Calculated properties

HSE run on RbFeTe2 [C2/c], (100) plane strained biaxially by +1.5% finished: calculated E_g = 1.42 eV
GGA-PBEsol run on TaNb2C3 [C2/m], C2/m order with 39% unlike pairs finished: calculated E_g = 0.00 eV
GGA-PBE run on VW2N3 [P-6m2] finished: calculated E_g = 0.00 eV
r2SCAN+D3(BJ) run on wurtzite AlP [P63mc] finished: calculated E_g = 2.30 eV [lab value: AlP (phase not stated): band gap = 2.45 eV (approximate)]
GGA-PBEsol run on Ta3Mo [P2/m] finished: calculated E_g = 0.00 eV
r²SCAN run on Ge4S2TeSe [Pm] finished: calculated E_g = 0.89 eV
GGA-PBEsol run on Al2PbGeI2, ultrathin sheet finished: calculated E_g = 0.00 eV
HSE06@PBE run on SiGe [Pmma] finished: calculated E_g = 0.86 eV [lab value: Si0.5Ge0.5 (alloy, amorphous): optical gap = 1.43 eV (film, hydrogenated a-Si,Ge:H, about 50 at.% Ge, magnetron sputtered, Tauc plot)]
GLLB-SC run on WGePbO6 [P2], P = 2 GPa finished: calculated E_g = 4.75 eV
GGA-PBE run on Na4Fe3ZnAs4 [Pmm2], uniaxially strained by +0.5% along [100] finished: calculated E_g = 0.00 eV
AM05 run on Cs3BiSbBr9 [P3m1], +3.38% shear, axes [11-20] and [1-100] finished: calculated E_g = 2.10 eV
DFT-LDA run on In [C2/m] finished: calculated E_g = 0.00 eV [lab value: In (I4/mmm): band gap = 0 eV (a metal, no gap)]
HSE06@PBE run on 4H-SnS2 finished: calculated E_g = 1.88 eV [lab value: band gap = 2.22 eV (4-layer polytype, optical absorption)]
GGA-PBE run on GaAl3B2N6 [P3m1], P = 8 GPa finished: calculated E_g = 3.73 eV
r2SCAN+rVV10 run on Ga2NCl [P-6m2] finished: calculated E_g = 0.36 eV
r²SCAN run on Ca2AuAs [Fm-3m], +3% biaxial strain in the (110) plane finished: calculated E_g = 0.28 eV
GGA-PBE run on Zr2SiN4 [I-42d] finished: calculated E_g = 1.42 eV
GGA-PBEsol run on Pb2SnTiO6 [P4mm] finished: calculated E_g = 2.00 eV
DFT-LDA run on sphalerite ZnTe, (001) plane strained biaxially by +2% finished: calculated E_g = 0.66 eV [lab value: unstrained ZnTe (F-43m): band gap = 2.26 eV (bulk)]
GGA-PBEsol run on ScInGa2O6 [R3] finished: calculated E_g = 2.77 eV
GGA-PBEsol run on Cu2HgSiSe4 [I-4], P = 4 GPa finished: calculated E_g = 0.20 eV
GGA-PBEsol run on HgGeN2 [P3m1], fixed CdGeN2 cell finished: calculated E_g = 0.00 eV
GGA-PBEsol run on GeSi2N4 [R3m] finished: calculated E_g = 2.49 eV
HSE06@PBE run on Cs2Se [P63/mmc] finished: calculated E_g = 2.71 eV
DFT-LDA run on VPtTe4 [P2/m], uniaxially strained by -2.4% along [100] finished: calculated E_g = 0.00 eV
LAK run on A15 Mo3Sn [Pm-3n] finished: calculated E_g = 0.00 eV
LDA+SOC run on Hf2RuNi [P4/mmm], (001) plane strained biaxially by +2% finished: calculated E_g = 0.00 eV
GGA-PBE run on ordered PtSe0.5Te0.5, ultrathin sheet finished: calculated E_g = 0.00 eV
GW (G0W0 from PBE) run on LuNbO4 [P-4m2] (remark: doubtful: the step to a band edge, which was taken from another method's bands, may not hold here) finished: calculated E_g = 1.17 eV
GLLB-SC run on wolframite-type ScTaO4, +3% [001] uniaxial strain, lateral dimensions fixed finished: calculated E_g = 6.61 eV
revPBE+SOC run on TaMoC2 [C2/m] finished: calculated E_g = 0.00 eV
GW (G0W0 from PBE) run on MgBi2TiO6 [R-3] finished: calculated E_g = 3.74 eV